Q: What does r²SCAN give for Fe4Ir (No. 87)?
A: The V/N is 12.4 A^3/atom.

Q: What does r²SCAN give for Hf5Si4 (P41212)?
A: The V/N is 17.7 A^3/atom.

Task: estimate the r²SCAN result for MgZrF6 (P312).
Answer: V/N 16.2 A^3/atom

Task: estimate the PBEsol result for Ga6La4O15 (No. 46).
Answer: V/N 13.4 A^3/atom
In the lab, Ga6La4O15 (Ima2) shows a volume of 13.54 Å³/atom (293 K, diffraction).

Task: estimate the r²SCAN+rVV10 result for KPSn (No. 186).
Answer: V/N 29.0 A^3/atom

Task: estimate the r²SCAN result for TaW (Cmmm).
Answer: V/N 16.8 A^3/atom

Q: What does r²SCAN+rVV10 give for O3SiSn (No. 13)?
A: The V/N is 14.5 A^3/atom.

Task: estimate the r²SCAN+rVV10 result for S7Sc5 (No. 12).
Answer: V/N 19.1 A^3/atom

Q: What does r²SCAN+rVV10 give for AlAsIn2Se3 (No. 8)?
A: The V/N is 27.2 A^3/atom.

Q: What does r²SCAN give for F7HgNa3 (No. 1)?
A: The V/N is 17.1 A^3/atom.

Q: What does HSE06 give for BaO3Sr2 (No. 164)?
A: The V/N is 18.4 A^3/atom.

Q: What does r²SCANh give for Cu8GeS6 (Pna21)?
A: The V/N is 16.3 A^3/atom.
In the lab, Cu8GeS6 (Pmn21) shows a volume of 16.14 Å³/atom (diffraction).